First-principles data

* WMoSTe₃ (#26), 2D form, 1-layer: LDA (remark: doubtful: it includes the strain energy of another functional's geometry) heat of formation -0.34 eV atom⁻¹
* TaWMoN₃ (#156): PBE density of states within about 0.4 eV of the Fermi energy 0.469 states/eV per atom
* HfTaCN (#1), bismuth dopant on a hafnium site (Bi_{Hf}) (site 2 of 3), 1 in every 6 substituted: PBEsol ΔE_sub 7.60 eV
* Cr2VTe4 (C2/m), (001) surface, 18.4 Å film: PBE workfunction 4.74 eV
* NaAlSTe (Pmm2), Bi substituting for Te, 1 in 8: PBEsol ΔE_sub 1.18 eV
* ScNb₂VB₄ (#38): MACE-MPA-0 (machine-learned potential) bulk elastic modulus 248 GPa
* TiSi₃O₈ (#156): r2SCAN heat of formation -3.02 eV atom⁻¹
* MgHg₃ZnTe₅ (#44): optB88-vdW (remark: doubtful: the gap is so narrow that the bands may be inverted) mh* (harmonic average over directions) 0.075 mₑ
* Nb2WMoSe8 (Pmm2), neutral W interstitial, 24-atom cell: GFN1-xTB (tight binding) density of states within about 0.4 eV of the Fermi energy 0.614 states/eV per atom
* Ag₂AlInTe₄ (#5): MS2 (remark: doubtful: it includes the strain energy of another functional's geometry) E_mix (ref. AgInTe₂ and AgAlTe₂, both I4̄2d) 1.222 meV/atom
* YAlGe (Cmcm), (100) surface, 8.1 Å film: r2SCAN (remark: doubtful: it includes the strain energy of another functional's geometry) surface energy γ 1.23 J m⁻²
* Sn2TiSiO8 (Pm): MACE-MPA-0 (machine-learned potential) mean atomic volume 10.9 A^3/atom
* SnSi₇ (#215): PBE density 2.963 g/cm³, ⟨dNN⟩ 2.413 Å, a-axis lattice constant 5.612 Å, avg. distance from Si to its 4 NNs 2.415 Å, avg. distance from Sn to its 4 NNs 2.546 Å
* α-WB (I41/amd), (110) surface, 6.7 Å film: PBE surface energy γ 2.28 J m⁻²
* Sc₃AlN₄ (#166), (112̄0) face, 7.8 Å thick: SCAN E_vac − E_CBM 2.93 eV
* half-Heusler NiMnSb: PET-OMat-S (machine-learned potential) mean atomic volume 17.2 A^3/atom [measured: volume 17.23 Å³/atom (diffraction)]